formula & space group & system & theory & remark & result & expt. \\
\hline
tetragonal Ba2HfGeO6 & #123 & +2% strain along [100], no Poisson relaxation & PET-OMat-S (machine-learned potential) & - & E_strained − E_unstrained 4.404 meV/atom; longitudinal stress in uniaxial tension (+) or compression (−) 4.967 GPa & - \\
triclinic FeCoCl3I & #1 & - & optB88-vdW & - & net magnetization 1.17 μ_B/atom & - \\
cubic CuAl2O4 & #227 & - & WC & - & net magnetization 0.14 μ_B/atom & - \\
monoclinic Y2Ag2Al3 & #12 & - & PBEsol & - & ΔEf -0.44 eV per atom & - \\
FeI3 & P63/mcm & on the lattice of RuI3 & rMS-RPBEl & - & spin polarization near EF 27.89 %; highest spin magnetic moment among all atomic sites 3.606 Bohr magnetons & - \\
rhombohedral Nb4GaC2 & #166 & [11-20] axis strained uniaxially by +2% & PET-MAD-S 1.6 (machine-learned potential) & - & mean atomic volume 14.5 Å^3/atom & - \\
TaSi6C3Ge4 & R3m & - & r2SCAN & - & mean atomic volume 16.6 Å^3/atom & - \\
monoclinic La2Zn3Hg5 & #5 & - & MACE-MPA-0 (machine-learned potential) & without LO-TO splitting & highest optical phonon frequency at Γ 184 cm⁻¹ & - \\
tetragonal CaCu4Sb2 & #136 & - & r2SCAN & - & ρ 7.035 g/cc; average nearest-neighbor distance 2.652 Å; lattice parameter a 7.840 Å; unit cell dimension c 4.130 Å; average Sb-site bond length (6 nearest neighbors) 2.647 Å & - \\
TiFe2In & P4/mmm & - & HSE06 & doubtful & net magnetization 1.07 μ_B/atom & - \\
hexagonal ErAgIn & #189 & - & MACE-MPA-0 (machine-learned potential) & - & elastic modulus C44 39.03 GPa; Poisson's ratio from the Hill-averaged bulk and shear moduli 0.273; longitudinal wave velocity of the polycrystalline aggregate 3.489 km/s; isotropic aggregate VS 1.951 km/s; θD from elastic constants 225.1 K & - \\
tetragonal AuCu2Li & #119 & +2.4% (110) biaxial strain & LDA & - & calculated energy gap 0.00 eV & - \\
tetragonal YScTe & #129 & - & LDA & - & ΔEf -1.02 eV per atom & - \\
orthorhombic RuNiAu5Al & #25 & - & PBEsol & - & density of states within about 0.2 eV of the Fermi energy 0.861 states/eV per atom & - \\
triclinic C18H14O2Se2 & #2 & -1.5% (010) biaxial strain & HSE06+D3(BJ) & - & calculated Eg (direct) 1.466 eV; hole effective mass mh* harmonically averaged over directions 1.217 m₀ & - \\
Ba2GaO3Br & P4/nmm & - & HSE06 & doubtful: it includes the strain energy of another functional's geometry & ΔEf -2.44 eV per atom & - \\
tetragonal Y4Ag3Zn & #123 & -2% (001) biaxial strain & r2SCAN & - & strain along the (001) plane normal 2.373 % & - \\
monoclinic MnNi2 & #11 & - & PBEsol & - & shortest Ni–X distance (X in the first shell) 2.444 Å; maximum distance from Ni to its first-shell neighbors 2.503 Å & - \\
cubic Rb2SiF6 & #225 & - & r2SCAN & - & mean atomic volume 16.5 Å^3/atom & - \\
orthorhombic Ag2PdO2 & #71 & - & LDA & - & mean atomic volume 12.8 Å^3/atom & volume 13.56 Å³/atom (diffraction) \\
rhombohedral Ni3Cu4 & #160 & - & PBEsol & - & density of states within about 0.2 eV of the Fermi energy 0.900 states/eV per atom; spin polarization near EF -41.93 %; highest spin magnetic moment among all atomic sites 0.456 Bohr magnetons & - \\
hexagonal MoCo7 & #187 & - & SevenNet-l3i5 (machine-learned potential) & without LO-TO splitting & highest optical phonon frequency at Γ 312 cm⁻¹ & - \\
NiCu3 & Pmm2 & - & EAM (force field) & - & mean atomic volume 11.8 Å^3/atom & - \\
ScCo2 & Fd-3m & no spin & PBEsol & - & calculated energy gap 0.00 eV & ScCo2 (MgCu2 type, Fd-3m): band gap 0 eV (a metal, no gap) \\